compound & symmetry & case & functional & remark & result & measured \\
\hline
Pb4SbAsBr2 & I-4m2 & +4.5% biaxial strain in the (001) plane & MS0 & - & energy relative to the unstrained cell 32.08 meV/atom; mean in-plane stress, positive in tension 3.292 GPa & - \\
CO$_2$ & #180 & - & rev-vdW-DF2 & - & calculated band gap 6.11 eV & - \\
Sr$_3$Bi$_2$ & #167 & - & PBEsol+SOC & doubtful: the gap is so narrow that the bands may be inverted & hole mass (harmonic mean over directions) 0.118 m_e & - \\
Mg$_2$Y$_3$Sn & #164 & - & DFT-LDA & - & density of states within about 0.2 eV of the Fermi level 0.778 states/eV per atom & - \\
Pb$_2$AlTaO$_6$ & #123 & - & rMS-RPBEl & - & volume 12.5 Å³/atom & - \\
Mn$_5$CoPd$_3$Pt & #99 & - & DFT (PBEsol) & - & volume 13.8 Å³/atom & - \\
Y2Pd2O5 & P42/m & - & DFT (PBEsol) & without LO-TO splitting & highest zone-center phonon 609 cm-1 & - \\
Mn2Fe3Al & P4/mmm & - & PET-OMat-S (machine-learned potential) & - & shear modulus (Hill average) 102.1 GPa; Young's modulus (Hill average) 262.9 GPa; elastic constant C11 284.7 GPa; elastic constant C12 158.4 GPa; elastic constant C13 169.9 GPa; elastic constant C33 288.4 GPa & - \\
TiAu$_2$In & #123 & - & SevenNet-l3i5 (machine-learned potential) & doubtful: it relaxed to a cell whose proportions differ from the given one's by over 8%; without LO-TO splitting & highest zone-center phonon 251 cm-1 & - \\
Mo$_2$Ta$_2$S$_3$Te$_5$ & #156 & with the lattice vectors of Mo$_2$V$_2$S$_3$Te$_5$ & DFT-LDA & - & density of states within about 0.4 eV of the Fermi level 0.497 states/eV per atom; largest spin moment on one atom 0.000 μB & - \\
RhCo$_2$Ni$_9$ & #123 & - & DFT (PBEsol) & - & density of states within about 0.4 eV of the Fermi level 1.444 states/eV per atom; spin polarisation near the Fermi level -60.53 %; largest spin moment on one atom 1.734 μB & - \\
Cs$_4$BiAsO$_5$ & #8 & - & MACE-MPA-0+D3(BJ) (machine-learned potential) & - & volume 26.8 Å³/atom & - \\
Ba$_5$Sb$_2$OSe & #123 & - & PBEsol+D3(BJ) & - & electron effective mass 0.16 m_e & - \\
HfPd$_4$Al$_3$ & #166 & (0001) in-plane biaxial strain of -1% & MS-B86bl & - & density of states within about 0.2 eV of the Fermi level 0.478 states/eV per atom & - \\
delta-AuSn & - & (0001) in-plane biaxial strain of -2% & LAK & - & volume 24.7 Å³/atom & unstrained AuSn (P63/mmc): volume 22.35 Å³/atom (diffraction) \\
Ge3Bi2Se3Te3 & R3m & - & r2SCAN+rVV10 & - & density 6.791 g/cm³; mean distance to the nearest neighbour 2.837 Å; lattice constant a 4.117 Å; lattice constant c 62.75 Å; mean distance from the Bi site to its 6 nearest neighbours 3.089 Å & - \\
Ti3Co3GeSi2 & P-6 & - & SevenNet-0 (machine-learned potential) & - & volume 13.2 Å³/atom & - \\
In$_7$NAs$_6$ & #160 & (0001) in-plane biaxial strain of +1.6% & DFT (PBEsol) & - & volume 26.9 Å³/atom & - \\
LuOF & R-3m & - & DFT (PBEsol) & - & elastic constant C33 214.5 GPa; elastic constant C44 86.80 GPa; Poisson's ratio (Hill average) 0.306; longitudinal speed of sound in a polycrystal 5.094 km/s; transverse speed of sound in a polycrystal 2.692 km/s; elastic Debye temperature 388.4 K & - \\
LaRuPb & P4/nmm & - & PET-MAD-S 1.6 (machine-learned potential) & - & volume 25.9 Å³/atom & - \\
P2Se3S & Cm & - & RS-DDH & - & calculated smallest direct gap 1.312 eV & - \\
Li2CaPbCl6 & R3 & +3% uniaxial strain along [0001], other dimensions held & HSE06 hybrid DFT & - & calculated band gap 5.42 eV & - \\
zinc-blende SiSn & - & (111) in-plane biaxial strain of +1.5% & r2SCAN meta-GGA & - & lowest optical phonon at the zone centre (negative if imaginary) 338.2 cm⁻¹ & - \\
PbMgS$_2$ & #59 & - & HSE06 hybrid DFT & - & formation energy -0.95 eV/atom & - \\